Q: What does PBE give for the B3 AlSb (1 1 0) surface (4.4-Å-thick slab)?
A: The electron affinity is 3.65 eV.
Measurements on it find an electron affinity of 3.6 eV ((110) face, photoelectric threshold minus the band gap).

Task: estimate the PBE result for Hf2TiSe4Te2 (No. 156) (remark: doubtful: it includes the strain energy of another functional's geometry).
Answer: energy of formation -1.13 eV per atom

Task: estimate the r²SCAN result for HfTaSi2 (No. 123).
Answer: lattice constant a 3.700 Å and lattice constant c 5.218 Å

Task: estimate the PBE result for the MoN (10-10) surface (No. 194) (4.9-Å-thick slab).
Answer: work function 4.22 eV
In experiments on MoN (phase not stated), the work function is 5.33 eV (capacitor top electrode material).

Task: estimate the r²SCAN result for ZrTiVN3 (P3m1).
Answer: energy of formation -1.62 eV per atom

Task: estimate the r²SCAN+D3(BJ) result for Ga4TeSe3 (No. 10).
Answer: mean spacing of the layers 8.178 Å

Q: What does GLLB-SC give for a sheet of Ga8Te3SeS4?
A: The mean electron mass is 0.24 electron masses.

Q: What does LDA give for LuNi2B2C (No. 139)?
A: The lattice constant a is 3.402 Å, the lattice constant c is 10.38 Å, the density is 9.011 g/cm³, the mean distance to the nearest neighbour is 1.819 Å and the shortest distance between two atoms is 1.479 Å.
Experimentally, it has a = 3.462 Å (298 K).

Task: estimate the PBEsol result for the Ti2Mo2CN (1 0 0) surface (No. 119) (6.3-Å-thick slab).
Answer: work function 4.06 eV

Q: What does r²SCAN+rVV10 give for a neutral vacancy on the germanium sublattice (site 4 of 4) in GeSi3 (No. 156) (48-atom supercell) (remark: doubtful: the moment doesn't fit the electron count, so bands are partly filled on this k-mesh)?
A: The net spin moment of the cell is 0.750 μB and the largest spin moment on one atom is 0.170 μB.

Q: What does WC give for the B3As2Sb (11-20) surface (No. 156) (7.0-Å-thick slab) (remark: doubtful: it includes the strain energy of another functional's geometry)?
A: The surface energy is 1.43 J/m².

Q: What does PBEsol give for the SrAl2Si2 (11-20) surface (No. 164) (8.4-Å-thick slab)?
A: The calculated smallest direct gap is 0.781 eV.

Q: What does r²SCAN give for a bismuth atom occupying an arsenic lattice site in SrCuNiAs2 (No. 119) (1 of 10 replaced)?
A: The density of states within about 0.4 eV of the Fermi level is 0.401 states/eV per atom.

Q: What does PET-OMAD-S (machine-learned potential) give for the (11-20) surface of CdZnSeTe (R3m) (10.9 Å film)?
A: The surface energy is 0.32 J/m².

Q: What does SevenNet-0 (machine-learned potential) give for the VFeB2 (0 1 0) surface (No. 38) (4.5-Å-thick slab)?
A: The surface energy is 3.20 J/m².

Q: What does PBEsol give for PtNiGe2 (No. 26)?
A: The density of states within about 0.2 eV of the Fermi level is 0.267 states/eV per atom.

Task: estimate the PET-MAD-S 1.6+D3(BJ) (machine-learned potential) result for Cd4Te3Se (No. 215).
Answer: volume 33.0 Å³ per atom

Q: What does LDA give for a sheet of Sn3S2Se4 (No. 146) (2-layer slab) (remark: doubtful)?
A: The ionization potential is 6.43 eV.

Q: What does PBE give for Cu7Ni5Al4 (No. 215)?
A: The volume is 12.0 Å³ per atom.

Q: What does LDA give for a (001) film of GdSb (about 9 Å thick, with lanthanum in place of the outermost gadolinium) (remark: doubtful)?
A: The work function is 3.59 eV.

Task: estimate the HSE06@PBE result for a (110) film of CdS (about 10 Å thick, with O for the outermost S).
Answer: calculated band gap 1.64 eV

Task: estimate the RPBE+D3 result for the wurtzite AlAs (11-20) surface (10.0-Å-thick slab).
Answer: electron affinity 3.79 eV
Experiment gives AlAs (zincblende, F-43m) an electron affinity of 3.51 eV (298 K).

Task: estimate the MACE-MPA-0+D3(BJ) (machine-learned potential) result for MgCdCl4 (No. 12).
Answer: bulk modulus 25 GPa

Task: estimate the AM05 result for Mo2SeTe3 (No. 156).
Answer: calculated widest gap near the Fermi level 0.602 eV and calculated gap between filled and empty levels 0.602 eV